{"formula": "AlGa2Sb3", "sg": "P31m", "xc": "r²SCAN", "theoretical lowest direct bandgap [eV]": 0.479}
{"formula": "fergusonite lutetium tantalate", "sg": "C2/c", "case": "-0.8% biaxial strain parallel to (001)", "xc": "r2SCAN50+SOC", "theoretical lowest direct bandgap [eV]": 9.254}
{"formula": "ε-InSe", "sg": "P-6m2", "case": "+1.5% uniaxial strain along [11-20], other dimensions held", "xc": "RS-DDH", "theoretical lowest direct bandgap [eV]": 1.085, "experiment": "unstrained InSe (P-6m2): band gap = 1.31 eV (4 K, near-band-edge photoluminescence peak)"}
{"formula": "ordered CuIn0.5Ga0.5Te2", "sg": "I-42m", "case": "ε_biax = +1.5% in the (001) plane, all other strains zero", "xc": "HSE", "theoretical lowest direct bandgap [eV]": 0.710, "E_strained − E_unstrained [meV/atom]": 4.337, "direction-averaged in-plane stress σip (positive for tension) [GPa]": 1.538, "experiment": "CuIn0.5Ga0.5Te2 (alloy, I-42d): band gap = 1.27 eV (film, optical absorption)"}